Computed values

In experiments on unstrained K2SnCl6 (Fm-3m), the volume is 27.64 Å³/atom (diffraction). At the PET-OMat-S (machine-learned potential) level, cubic K2SnCl6 [Fm-3m] (-2% biaxial strain in the (001) plane) shows a V/N of 29.3 Å3/atom. According to PBEsol, AgTlO2 [R-3m] (+2.4% biaxial strain in the (11-20) plane) has a V/N of 16.5 Å3/atom. According to PET-MAD-S 1.6 (machine-learned potential), silver zinc gallium sulfide (Ag$_2$ZnGa$_2$S$_5$) [Cm, no. 8] (biaxial ε$_∥$ = -1.5%, (001) plane) has a V/N of 20.8 Å3/atom. At the HSE06 level, SiGe$_3$N$_4$O$_2$ [P1, no. 1] (biaxial ε$_∥$ = +1.5%, (001) plane) shows a V/N of 13.6 Å3/atom.